Simulation summary

Compound, Space group, System, Theory, Remark, Highest phonon wavenumber at q = 0 (without LO–TO splitting) [cm-1], expt.
zinc-blende SiGe, F-43m, -0.75% biaxial strain in the (001) plane, GFN1-xTB (tight binding), without LO-TO splitting, 338, "Si0.5Ge0.5 (diamond-type random alloy, Fd-3m): highest zone-centre phonon 490 cm⁻¹ (film, 300 K, Raman scattering)"
SnGeSi3, R3m, -, MACE-MPA-0 (machine-learned potential), without LO-TO splitting, 380, -
half-Heusler titanium cobalt antimonide, -, -3% biaxial strain in the (111) plane, PBEsol, without LO-TO splitting, 288, "unstrained TiCoSb (half-Heusler, F-43m): highest zone-centre phonon 264 cm⁻¹ (300 K, Raman spectroscopy)"
MoSiC2, P3m1, -, LDA, without LO-TO splitting, 790, -